First-principles data

DFT-LDA run on scandium chloride (ScCl₃) (R3̄, No. 148) finished: calculated bandgap energy = 3.48 eV
optB88-vdW run on MgGeNP (P3m1, No. 156) finished: calculated bandgap energy = 1.32 eV
HSE run on ordered AlP₀.₅As₀.₅ (R3m, No. 160), (112̄0) face, 9.9-Å-thick slab finished: calculated bandgap energy = 1.54 eV
GGA-PBEsol run on calcium sulfate (CaSO₄) (F4̄3m, No. 216), (110) face, 6.0-Å-thick slab finished: calculated bandgap energy = 5.27 eV
GGA-PBE run on BaCuInH₆ (F4̄3m, No. 216), (110) face, 10.8-Å-thick slab finished: calculated bandgap energy = 0.00 eV
HSE run on ordered InP₀.₅As₀.₅ (R3m, No. 160), (112̄0) face, 4.3-Å-thick slab finished: calculated bandgap energy = 2.36 eV
HSEsol run on ordered In₀.₅Al₀.₅As₀.₅Sb₀.₅ (P3m1, No. 156) finished: calculated bandgap energy = 0.57 eV
HSE06@PBE run on 3R-molybdenum diselenide, two-dimensional structure, layer number N = 1 finished: calculated bandgap energy = 2.10 eV [lab value: MoSe2 (3-layer polytype, R3m): optical gap = 1.4 eV (nanostructure, 2 layers, 4 K, photoluminescence)]